Computed values

rhombohedral Ge3 Pt2 Se5 (#166)
functional: PET-MAD-S 1.6 (machine-learned potential)
elastic modulus C44: 41.16 GPa
Poisson's ratio νH in the Hill approximation: 0.336
isotropic aggregate VP: 3.776 km/s
shear sound speed (polycrystalline): 1.875 km/s
Debye temperature (elastic): 231.1 K

CaTaNO2 (P4mm)
functional: HISS+SOC
calculated direct gap Eg,dir: 4.131 eV
shear modulus (VRH average): 58.66 GPa
aggregate Young's modulus Y (VRH): 150.2 GPa
elastic modulus C11: 345.9 GPa
elastic modulus C12: 78.99 GPa
elastic modulus C13: 110.1 GPa
experiment: CaTaNO2 (perovskite, Pnma): optical gap = 2.4 eV (powder, 298 K, diffuse reflectance onset)

Zr2AgNi3In2 (P-4m2), +1.5% uniaxial strain along [001]
functional: HSE06
electronic DOS in a window of about ±0.2 eV centered on the Fermi energy: 0.467 states/eV per atom
energy relative to the unstrained structure: 0.922 meV per atom
uniaxial normal stress (compression negative): 1.148 GPa

rhombohedral Au2 In2 Sb1 Sn1 (#160)
functional: optB86b-vdW
electronic DOS in a window of about ±0.2 eV centered on the Fermi energy: 0.365 states/eV per atom

monoclinic Cu2 Ge1 Se8 Si1 Tl2 (#5), on the lattice of Cu2In2SiGeSe8
functional: r²SCAN
orientationally averaged effective hole mass (harmonic average): 0.249 mₑ

In2Al3As3Sb2 (Imm2), +1.5% biaxial strain in the (001) plane
functional: HSE06
lattice parameter a: 4.325 Å
lattice constant b: 4.326 Å
lattice parameter c: 29.74 Å
theoretical density: 4.649 g cm⁻³
average nearest-neighbour interatomic distance: 2.589 Å
minimum first-shell distance around In: 2.654 Å

orthorhombic Co2 Cr2 Nb3 V1 (#63)
functional: r²SCAN
electronic DOS in a window of about ±0.4 eV centered on the Fermi energy: 0.882 states/eV per atom
configurational energy (I4mm ordering taken as zero): -15.25 meV per atom

monoclinic Ag1 Al1 Mg1 Se3 (#8), -2% uniaxial strain along [010]
functional: PBEsol
volume: 24.7 Å^3/atom

orthorhombic B2 N1 P1 (#31)
functional: r²SCAN
formation energy from the elements: -0.39 eV/atom

orthorhombic As1 Cu2 P1 Sc4 Se4 (#21)
functional: HSE06
calculated direct gap Eg,dir: 1.450 eV

3R-NbS2
functional: r²SCAN+D3(BJ)
bulk modulus: 53 GPa
experiment: bulk modulus = 57 GPa (3-layer polytype, powder X-ray diffraction in a diamond anvil cell to 14 GPa)

C6H8I2N2Ni (P2/c)
functional: SOGGA
remark: doubtful
one-third of the trace of the high-frequency dielectric tensor: 3.619
mean long-wavelength refractive index: 1.902

trigonal Mo3 Se3 Te5 V1 (#156)
functional: LDA
total magnetic moment per atom: 0.06 μB/atom

orthorhombic Ag3 Co2 Cu3 (#38)
functional: HSE06
remark: doubtful: it includes the strain energy of another functional's geometry
formation energy from the elements: 0.16 eV/atom

tetragonal Al2 N5 Sc3 (#119), on the lattice of Sc3Ga2N5
functional: B3PW91
calculated direct gap Eg,dir: 3.664 eV

orthorhombic Cd1 Sc6 Si1 Zn4 (#65)
functional: LDA
calculated band-gap energy: 0.00 eV